1. Sr2Au6Ge3 (space group R-3c), (10-14) surface: r2SCAN vacuum work function 3.32 eV
2. trigonal MgHfCl₆ (space group P3̄1c): r2SCAN+U+rVV10 κL along a at 300 K (BTE, r2SCAN+U) 2.45 W/(m·K), b-axis lattice thermal conductivity κl at T = 300 K from Boltzmann transport theory at the r²SCAN+U level 2.45 W/(m·K), c-axis lattice thermal conductivity at 300 K from the Boltzmann transport equation with r2SCAN+U 0.69 W/(m·K), four-phonon scattering fraction for heat-carrying modes at 300 K from the Boltzmann transport equation with r2SCAN+U 13.8 %, phonon mean free path at 50% cumulative lattice thermal conductivity at 300 K (BTE, r2SCAN+U) 21.4 nm, orientation-averaged κph at 300 K with all elements monoisotopic (Boltzmann transport, r2SCAN with a Hubbard U correction) 1.88 W/(m·K)
3. orthorhombic Y₃Ni₄Ga₄ (space group Immm): r2SCAN, harmonic lowest zone-centre optical mode frequency calculated with r2SCAN (negative if imaginary) 50 cm⁻¹, highest optical phonon frequency at the Gamma point calculated with r2SCAN without LO/TO splitting 258 cm⁻¹, lowest cell-doubling phonon frequency (r2SCAN, negative if imaginary) -38 cm⁻¹, largest imaginary phonon frequency (r2SCAN, given as negative, 0 if none) -38 cm⁻¹, phonon cutoff frequency from r2SCAN 263 cm⁻¹
4. monoclinic silver sulphite (space group P2₁/c): r2SCAN ρ 5.59 g cm⁻³, signed distance to the hull of all other phases (positive above) 97 meV/atom, cohesive energy per atom 3.66 eV atom⁻¹ [observed: density 5.4 g/cm³]
5. monoclinic Ca₂Ti₃O₈ (space group C2/m): G0W0 from r2SCAN calculated direct bandgap Eg,dir (G0W0 with SOC) 5.07 eV, calculated G₀W₀+SOC gap difference Eg(direct) − Eg(fundamental) 0.18 eV
6. trigonal As₃TeSe₂ (space group P3̄m1): r2SCAN+rVV10 net magnetic moment μ 0.00 μB/atom
7. zinc-blende aluminum antimonide: HSE06, on the structure from r2SCAN+rVV10 ε∞ (HSE06) 9.95 [observed: electronic permittivity 10.24]
8. cobalt aluminum oxide spinel: r2SCAN+U compression modulus 211 GPa